At the SCAN level, BaSrSb4 in Pm (1 + 1 superlattice) shows a computed bandgap of 0.00 eV.
According to HSE, VCo₃ in Pm3̄m has a computed bandgap of 0.00 eV.
At the HSE level, Fe₂SiSe in Cmcm shows a computed bandgap of 0.00 eV.
Experimentally, PtSe2 (1T, P-3m1) has a band gap of 0.62 eV (film, bilayer, scanning tunneling spectroscopy). According to SCAN, PtSe₂ in R3̄m has a computed bandgap of 0.54 eV.
According to HSE, Pd2AlSn in P21/c (2 + 2 superlattice) has a computed bandgap of 0.00 eV.
According to LDA, PtAu₅ in P4/mmm has a computed bandgap of 0.00 eV.
According to r²SCAN, Hf₄AgHgN₂ in P6̄m2 (1 + 1 superlattice) has a computed bandgap of 0.00 eV.
At the GGA-PBEsol level, LiNbRuPb in F-43m shows a computed bandgap of 0.50 eV.
At the vdW-DF-C09 level, YPtNiIn in P6₃mc shows a computed bandgap of 0.00 eV.
Measurements on InAs0.50Sb0.50 (alloy, zinc blende, F-43m) find a band gap of 0.11 eV (film, 5 K, magneto-infrared transmission). According to r²SCAN, In2SbAs in P4/mmm (1 + 1 superlattice) has a computed bandgap of 0.00 eV.
According to GGA-PBEsol, NbMnNi₂ in I4/mmm has a computed bandgap of 0.00 eV.
According to HSE, YLuBiO₂ in Cmme (2 + 2 superlattice) has a computed bandgap of 0.00 eV.